With PBEsol, we obtain for a (11-20) slab of BaAg2Ga (R-3m, No. 166) (6.9-Å-thick slab) an E_surf of 0.73 J m-2.
Calculations on a neutral N vacancy (next to 3 Si) in Ge3Si3N8 (R3) (28-atom cell) with PBEsol yield a calculated largest Eg near the Fermi energy of 1.692 eV and a calculated gap between the highest occupied and lowest unoccupied levels of 0.000 eV.
Calculations on BaSrTi2Te6 (P-6m2) with MACE-MPA-0 (machine-learned potential) yield an atomic volume of 31.2 Å3/atom.
Calculations on the (11-20) surface of TiNbC2 (R-3m) (9.3 Å film) with PBEsol yield an average distance from each atom to its closest neighbor of 2.116 Å, a slab thickness between the outermost nuclei of 7.709 Å and a minimum interatomic distance of 2.030 Å.
Calculations on Sr at the La position in perovskite LaRhO3 (doped with 25% strontium) with PBEsol yield a lattice constant a of 5.746 Å, a cell parameter along the b axis of 7.790 Å, a length of lattice vector c of 5.441 Å, a ⟨d⟩ from the doped site to its 8 NNs of 2.573 Å and a change in cell volume per atom of -0.646 %.
With r2SCAN, we obtain for a (110) slab of CrAu4 (I4/m, No. 87) (13.9-Å-thick slab) a total magnetic moment per atom of 0.84 μB/atom.
Calculations on a neutral S-on-Te antisite in a sheet of Y2Te2S (vs. pure elements, 35 atoms/cell) with SevenNet-l3i5 (machine-learned potential) yield an E_form of -1.16 eV.
With PBEsol, we obtain for a (010) slab of Ta2NbC3 (Immm, No. 71) (4.4-Å-thick slab) an E_vac − EF of 3.42 eV.
With PBEsol, we obtain for a slab model of the (0001) surface of ordered Mg0.25Cd0.75 (~10 Å thick, outermost Mg replaced by Na) (remark: doubtful) a density of states within about 0.2 eV of the Fermi energy of 0.372 states/eV per atom.
Calculations on Sr2Pd3Pt (R-3m, No. 166) with r2SCAN yield an E_form of -0.74 eV/atom.
With r2SCAN, we obtain for Cu substituting for Ni in Co3NiSi8 (I4/mmm) (1 in 4) an energy of substitution of 1.45 eV.
With PBE, we obtain for a (11-20) slab of ordered Ga0.25Al0.75Sb (R3m, No. 160) (4.4-Å-thick slab) a calculated direct band gap of 1.442 eV.
Calculations on MgSiO3 (C2/m) with revPBE yield a calculated largest Eg near the Fermi energy of 4.788 eV and a calculated gap between the highest occupied and lowest unoccupied levels of 4.788 eV. Experiment gives MgSiO3 (enstatite, Pbca) a band gap of 8.8 eV (300 K, normal-incidence specular reflectance).
With PBE0@PBE, we obtain for a neutral Se monovacancy (site 3 of 3) in ordered WSe1.5Te0.5 (P3m1, No. 156) (24-atom supercell) a calculated largest Eg near the Fermi energy of 1.615 eV and a calculated gap between the highest occupied and lowest unoccupied levels of 1.615 eV.
Calculations on a neutral Si monovacancy (site 3 of 4) in Si8CGe7 (P1, No. 1) (32-atom supercell) with r2SCAN yield a max. displacement of host atoms of 0.479 Å.
Calculations on CoNiAl (P3m1, No. 156) with PBE yield a lowest Γ-point phonon frequency excluding acoustic modes (imaginary reported as negative) of 116.7 cm^-1.
Calculations on a neutral Ga vacancy (site 1 of 2) in InGa4P5 (Imm2) (30-atom cell, from the pure elements) with LDA (remark: doubtful: it includes the strain energy of another functional's geometry) yield an E_form of 4.59 eV.
Calculations on ordered PbMo0.5W0.5O4 (I-4, No. 82) with PET-OMAD-S (machine-learned potential) yield an atomic volume of 14.8 Å3/atom.
With revPBE+D3(BJ), we obtain for a (110) slab of zinc blende GaBi (13.4-Å-thick slab) (remark: doubtful: it includes the strain energy of another functional's geometry) an E_surf of 0.60 J m-2.
Calculations on HfSnS2Se2 (P2/m) with rev-vdW-DF2 yield an atomic volume of 24.4 Å3/atom.
Calculations on a neutral P vacancy in In2NP (R3m) (28-atom cell) with LAK yield a density of states within about 0.4 eV of the Fermi energy of 0.085 states/eV per atom.
Calculations on a (11-20) slab of SnCd2Se2Te (P3m1, No. 156) (4.2-Å-thick slab) with PBE (remark: doubtful: it includes the strain energy of another functional's geometry) yield an E_surf of 0.09 J m-2.
With SCAN, we obtain for Ag3Sb (Pmmn, No. 59) a density of states within about 0.4 eV of the Fermi energy of 0.206 states/eV per atom.
Calculations on delta-WN (P-6m2) with PET-MAD-S 1.6 (machine-learned potential) yield an atomic volume of 10.1 Å3/atom. When it is measured, the volume is 10.23 Å³/atom (diffraction).
With PBEsol, we obtain for NaTaO3 (R-3, No. 148) a mean electronic dielectric constant ε∞ of 3.738, a directionally averaged long-wavelength refractive index of 1.933 and a ne − no of -0.346.
Calculations on the (100) surface of NbMoPd2Si2 (Pmn21) (5.6 Å film) with PBE yield an E_surf of 2.14 J m-2.
With revPBE, we obtain for CsTlPb2Br6 (Pmn21, No. 31) (remark: doubtful) a direction-averaged hole mass mh (harmonic mean) of 2.623 m_0.
With r2SCAN, we obtain for a (100) slab of Cu3SbSe4 (I-42m, No. 121) (5.7-Å-thick slab) an E_vac − EF of 5.21 eV.
With PBE, we obtain for a (11-20) slab of ordered In0.5Ga0.5P0.5Sb0.5 (P3m1, No. 156) (6.3-Å-thick slab) an EA of 4.37 eV.
With PBEsol, we obtain for ordered Ta0.5Nb0.5P (Pc, No. 7) (remark: doubtful) an isotropic shear modulus μ (Hill approximation) of 117.4 GPa, an E_VRH of 297.1 GPa, a Poisson's ratio (Voigt–Reuss–Hill average) of 0.265, a speed of sound (longitudinal, polycrystalline) of 6.396 km s⁻¹, a polycrystalline transverse sound velocity of 3.615 km s⁻¹ and a θD from the mean sound velocity of 479.9 K.
With PET-OMat-S (machine-learned potential), we obtain for Rh3Cu2Pd (P-62m, No. 189) an E_form of 0.09 eV/atom.
Calculations on a neutral Se interstitial in ordered PtS0.25Se0.75Te (P3m1, No. 156) (36-atom supercell) with PBE+D3(BJ) yield a max. displacement of host atoms of 0.700 Å.